First-principles data

crystal  symmetry  case  observed  functional  remark  result
orthorhombic TaSbO5  Cmcm  at 6 GPa  -  PBE  -  atomic volume 17.2 Å³ per atom
Ga3AlO6  R3  +3% biaxial strain in the (0001) plane  Al0.5Ga1.5O3 (alloy, monoclinic beta, C2/m): band gap = 5.15 eV (film, XPS energy loss onset)  PBE0@PBE  -  calculated minimum direct energy gap 4.733 eV
MoRu2Al  Fm-3m  on the lattice of NbRu2Al  -  PBE  -  density of states within about 0.2 eV of the Fermi energy 1.038 states/eV per atom; average v_F 2.255 10⁵ m/s; arithmetic mean of the Voigt and Reuss shear moduli 70.76 GPa; VRH Young's modulus 190.8 GPa; C11 270.7 GPa; C12 179.5 GPa
rhombohedral AlBN2  R3m  (0001) in-plane biaxial strain of -2%  -  PBE  -  CBM effective mass 0.43 m₀
monoclinic Ge6SeTe5  Cm  (001) in-plane biaxial strain of +2%  -  PBEsol  doubtful: the gap is so narrow that the bands may be inverted  directional harmonic mean hole mass ⟨1/m_h*⟩⁻¹ 0.163 m₀
TiVGe4  F222  -  -  revPBE  -  wavenumber of the lowest-lying optical phonon at the Brillouin zone centre (negative if imaginary) 62.99 cm⁻¹
MoSeTe  -  sheet  -  r2SCAN  doubtful  ionization potential 4.15 eV
rhombohedral Al5B2P7  R3m  -  -  PBEsol  -  directional harmonic mean hole mass ⟨1/m_h*⟩⁻¹ 0.345 m₀
rhombohedral Re4As6S3  R3m  uniaxial strain ∥ [11-20]: -2%  -  PBEsol  -  atomic volume 18.3 Å³ per atom
Sr2FeO2I2  -  isolated sheet  -  PBE  -  work function φ 3.77 eV
rhombohedral ordered GaSb0.5As0.5  R3m  -  -  PBE  -  heat of formation -0.24 eV per atom
rhombohedral SrSm  R-3m  -  -  MACE-MPA-0 (machine-learned potential)  without LO-TO splitting  highest-frequency Γ mode without LO–TO splitting 85 cm⁻¹
monoclinic Zr6TiGeO16  C2  (001) in-plane biaxial strain of -3.6%  -  r²SCAN+rVV10  -  calculated energy band gap 4.00 eV
rhombohedral In3AlP2Sb2  R3m  -  -  PBE  -  incompressibility 48 GPa
monoclinic TaWS2Se2  Pm  -  -  rSCAN  -  density of states within about 0.4 eV of the Fermi energy 0.329 states/eV per atom
β-sodium hydrogen sulfate  -  -  -  SCAN  -  calculated minimum direct energy gap 6.438 eV
hexagonal LaAgZn  P-6m2  -  -  vdW-DF  -  C13 37.62 GPa; C33 49.69 GPa; C44 22.37 GPa; Poisson's ratio ν_H in the Hill approximation 0.316; longitudinal wave velocity of the polycrystalline aggregate 3.348 km/s; S-wave velocity of the polycrystalline material 1.737 km/s
orthorhombic ordered Ge0.25Si0.75  Pmn21  -  -  PBE  doubtful  CBM effective mass 0.27 m₀
trigonal SrMg2P2  P-3m1  -  -  PBE  -  calculated energy band gap 1.45 eV
tetragonal HfTi2NbN4  P4mm  +1.5% biaxial strain in (100), no Poisson relaxation  -  PBEsol  -  density of states within about 0.2 eV of the Fermi energy 0.410 states/eV per atom; strain energy E_s 9.364 meV/atom; average in-plane stress (tensile positive) 9.768 GPa
monoclinic CdZnSSe  Cm  (010) in-plane biaxial strain of +3%  -  Stillinger-Weber (force field)  -  atomic volume 24.7 Å³ per atom
tetragonal TaVC2  P4/mmm  using the TaNbC2 cell parameters  -  PBEsol  -  incompressibility 220 GPa
Sr2CuWSe6  Fm-3m  -  -  PBE  -  heat of formation -0.65 eV per atom
hexagonal Ti3SeS2  P-6m2  -  -  rSCAN  -  calculated energy band gap 0.00 eV